Crystal  Space group  Case  Method  Remark  Calculated widest DOS gap near the Fermi level E_F [eV]  Calculated E_LUMO − E_HOMO [eV]  experiment
zinc blende CdS  F-43m  Hf at the Cd position, 1-in-16 replacement  r²SCAN  doubtful: the moment doesn't fit the electron count, so bands are partly filled on this k-mesh  1.653  0.000  undoped CdS (F-43m): band gap 2.5 eV